First-principles data

| Formula | Space group | Case | Method | Result | lab value |
|---|---|---|---|---|---|
| cubic BaO3Ti | Pm-3m, #221 | +0.8% biaxial strain parallel to (001) | PBE | volume 13.1 Å³ per atom | unstrained BaO3Ti (Pm-3m): volume 12.89 Å³/atom (diffraction) |
| O6ScSr2Ta | Pmm2, #25 | - | PBEsol | formation energy -3.24 eV per atom | - |